First-principles data

Q: What does DFT-LDA give for ZnAuY₄ (space group P4/mmm)?
A: The formation energy per atom is -0.4 eV/atom.

Task: estimate the AM05 result for ordered NaAgSe₀.₅Te₀.₅ (space group P6̄m2) (remark: doubtful: it includes the strain energy of another functional's geometry).
Answer: formation energy per atom -0.5 eV/atom

Q: What does HSE give for In₄Ca₂S₇O (space group R3m) (remark: doubtful: it includes the strain energy of another functional's geometry)?
A: The formation energy per atom is -1.2 eV/atom.

Q: What does HSE give for wolframite-type MgMoO4 (space group P2/c)?
A: The formation energy per atom is -2.3 eV/atom.
In the lab, MgMoO4 (C2/m) shows a formation enthalpy of -1400 kJ/mol (298 K, Kubaschewski's thermochemical tables).

Q: What does rSCAN give for LiNbO3-type ZnGeO₃ (remark: doubtful: it includes the strain energy of another functional's geometry)?
A: The formation energy per atom is -1.7 eV/atom.

Task: estimate the r²SCAN result for Nb₄B₂SnTe (space group P6̄m2).
Answer: formation energy per atom -0.5 eV/atom

Q: What does r²SCAN give for In3GaAlP5 (space group Imm2)?
A: The formation energy per atom is -0.5 eV/atom.

Q: What does HSE give for CaC2-type BaO₂ (remark: doubtful: it includes the strain energy of another functional's geometry)?
A: The formation energy per atom is -1.9 eV/atom.
When it is measured, the formation enthalpy is -636.4 kJ/mol (298 K).